According to DFT-LDA, LiYRhSb in F-43m has an average electron effective mass of 0.41 m_0.

At the GGA-PBEsol level, As1 F6 K1 in R-3 (uniaxial [0001] strain of -1.5%) shows a volume of 14.5 Å³/atom. Experiment gives unstrained As1 F6 K1 (R-3) a volume of 14.17 Å³/atom (291 K, diffraction).

At the GGA-PBEsol level, Fe1 O1 Sc3 in Pm-3m shows a volume of 15.7 Å³/atom.

At the GGA-PBEsol level, K2HfF4BrCl in Cm (at 1.5 GPa) shows a static relative permittivity of 7.4.

At the SevenNet-l3i5 (machine-learned potential) level, Ge1 O6 Ti1 Zn2 in R3 shows a Voigt–Reuss–Hill shear modulus of 77.96 GPa, a VRH Young's modulus of 204.1 GPa, a highest zone-center phonon frequency of the computed cell of 712.7 1/cm, a formation energy referenced to the R3c phases of ZnTiO3 and ZnGeO3 of -6.464 meV/atom, a Hill-averaged Poisson ratio of 0.309 and an aggregate compressional wave velocity V_P of 7.086 km s⁻¹.

According to PET-OMAD-S (machine-learned potential), coesite (SiO2) (+1.2% (100) biaxial strain) has a volume of 11.8 Å³/atom. In the lab, unstrained SiO2 (C2/c) shows a volume of 11.45 Å³/atom (diffraction).

According to MS1, F6 Nb1 Zn1 in P312 (at 20 gigapascals) has a DOS near E_F (about ±0.2 eV) of 1.107 states/eV per atom.

At the DFT-LDA level, TiIn in P4/mmm shows a DOS near E_F (about ±0.2 eV) of 0.809 states/eV per atom and a mean Fermi velocity ⟨v_F⟩ of 3.611 10⁵ m/s.

At the r²SCAN level, Ba1 Ir2 Ni1 in R3m shows a volume of 22.6 Å³/atom.

At the HSE level, TiW4 in R-3m shows a lowest optical phonon frequency at Γ (imaginary shown as negative) of 162.9 1/cm.

According to rev-vdW-DF2, H1 I1 Lu1 in R-3m (remark: doubtful: the average over energy may be far from the value at the Fermi level itself, and can even change the other way) has a DOS near E_F (about ±0.2 eV) of 0.202 states/eV per atom.

At the HSE level, Al2 Mg1 Se4 in I-42m (+3% (001) biaxial strain) shows a calculated direct band gap of 2.943 eV, a total energy per atom referenced to zero strain of 10.97 meV/atom and a ⟨σ_∥⟩ (tension positive) of 2.217 GPa.

At the SevenNet-0 (machine-learned potential) level, Cd2 Mg3 S6 Zn1 in Cm shows a volume of 23.6 Å³/atom.

At the HSE level, Sr2Ca2Mg2AsP3 in Cm (+1.5% shear strain between [001] and [010]) shows an average distance from each atom to its closest neighbor of 2.760 Å, a minimum first-shell distance around Sr of 3.103 Å and a longest Sr–X distance (X = first-shell neighbor) of 3.242 Å.

At the DFT-LDA level, InSbSSe2 in P3m1 shows a lowest optical phonon frequency at Γ (imaginary shown as negative) of 43.91 1/cm.

According to MACE-MPA-0 (machine-learned potential), Pb3 S3 Te2 Zn2 in R3m has a lowest optical phonon frequency at Γ (imaginary shown as negative) of -38.85 1/cm.

At the PBEsol+DMFT level, Pb2 Ru1 in I4/mcm shows a largest lasting magnetic moment of any d shell in the paramagnetic regime of 0.210 Bohr magnetons, a max. d-shell μ_inst of 1.502 Bohr magnetons and a quasi-particle mass in units of the bare band mass of 1.217.

At the HISS+SOC level, Ge3 Mo2 Si1 in Cm shows a calculated band gap of 0.00 eV.

According to PET-OMAD-S (machine-learned potential), Ta3N5 in Cmcm (+2.25% biaxial strain in the (010) plane) has a total energy per atom referenced to zero strain of 16.66 meV/atom and a ⟨σ_∥⟩ (tension positive) of 9.172 GPa.

According to r²SCAN, Mo1 Rh2 in Immm has a DOS near E_F (about ±0.2 eV) of 1.026 states/eV per atom, a mean Fermi velocity ⟨v_F⟩ of 4.023 10⁵ m/s, a polarization-averaged intraband plasma energy of 6.581 eV and a (ρλ)_avg over directions of 6.156 10⁻¹⁶ Ω m².

At the HSE level, Br3 Cs1 K2 in P-3m1 shows a calculated direct band gap of 5.423 eV.

According to r2SCAN+D4, LaLuCu2O2Se2 in P4mm (-2.4% uniaxial strain along [100]) has a volume of 16.6 Å³/atom.

According to r²SCAN, CuAlSeTe in Cc has an average electron effective mass of 0.14 m_0.

At the HSE level, β-Bi2Ti4O11 (+1% (001) biaxial strain) (remark: without LO-TO splitting) shows a highest-frequency Γ mode without LO–TO splitting of 914 1/cm.